compound  symmetry  case  theory  result  experimental value
HfPd9Sn2  #123  arsenic incorporated on the tin sublattice (As_Sn), 1 of 4 replaced  r²SCAN  lattice parameter a 3.984 angstrom; c-axis length 11.96 angstrom; average distance from the dopant site to its 12 nearest neighbors 2.820 angstrom; change in average atomic volume -0.783 %  -
Zr3Co2Sn3  #189  -  r²SCAN  lattice parameter a 7.214 angstrom; c-axis length 3.372 angstrom; crystal density 8.170 g cm⁻³; mean NN distance 2.746 angstrom; mean nearest-neighbour (NN) distance of cobalt for a coordination number of 9 2.756 angstrom  -
Ti5Tl3  #65  -  PBEsol  lattice parameter a 7.748 angstrom; length of lattice vector b 8.872 angstrom; c-axis length 4.293 angstrom; crystal density 9.593 g cm⁻³; mean NN distance 2.867 angstrom; mean nearest-neighbour (NN) distance of titanium for a coordination number of 12 2.968 angstrom  -
FeB-type MnB  Pnma  -  PBEsol  lattice parameter a 5.363 angstrom; length of lattice vector b 2.963 angstrom; c-axis length 4.071 angstrom; crystal density 6.752 g cm⁻³; mean NN distance 1.969 angstrom; mean nearest-neighbour (NN) distance of manganese for a coordination number of 7 2.154 angstrom  a = 5.56, b = 2.977, c = 4.145 Å (diffraction, on the paper's own axes), density = 6.32 g/cm³ (X-ray)
CaV2Ga4  I4/mmm  -  r²SCAN  lattice parameter a 6.649 angstrom; c-axis length 5.140 angstrom; crystal density 6.151 g cm⁻³; mean NN distance 2.661 angstrom; min. internuclear distance 2.570 angstrom  -
MgYGe  #139  -  r²SCAN  lattice parameter a 4.181 angstrom; c-axis length 15.26 angstrom; crystal density 4.627 g cm⁻³; mean NN distance 2.950 angstrom; min. internuclear distance 2.933 angstrom  -
Pt3B  #182  oxygen incorporated on the boron sublattice (O_B), 1 of 6 replaced  r²SCAN  lattice parameter a 5.326 angstrom; c-axis length 4.865 angstrom; average distance from the dopant site to its 6 nearest neighbors 2.350 angstrom; change in average atomic volume 1.723 %  -
RbLiTe  P4/nmm  -  HSE06  lattice parameter a 4.946 angstrom; c-axis length 7.956 angstrom; crystal density 3.755 g cm⁻³; mean NN distance 3.132 angstrom; mean nearest-neighbour (NN) distance of rubidium for a coordination number of 14 3.912 angstrom  -
ZrCo2Zn  #225  nickel incorporated on the cobalt sublattice (Ni_Co), 1 of 16 replaced  r²SCAN  lattice parameter a 5.987 angstrom; average distance from the dopant site to its 8 nearest neighbors 2.601 angstrom; change in average atomic volume 0.200 %  -
MgZn5S4Se2  #8  gallium incorporated on the zinc sublattice (Ga_Zn) (site 4 of 5), 1 of 10 replaced  r²SCAN  lattice parameter a 20.49 angstrom; length of lattice vector b 3.924 angstrom; c-axis length 6.418 angstrom; average distance from the dopant site to its 4 nearest neighbors 2.512 angstrom; change in average atomic volume 1.743 %  -
Zr3Te2  #139  -  r2SCAN+D3(BJ)  lattice parameter a 3.748 angstrom; c-axis length 18.07 angstrom  -
IrRh2In3  -  thin (010)-oriented layer, around 13 Å thick, {110} surface in the parent cubic setting  PBEsol  lattice parameter a 4.387 angstrom; length of lattice vector b 6.792 angstrom; mean NN distance 2.730 angstrom; vertical distance between the top and bottom atoms 11.40 angstrom  -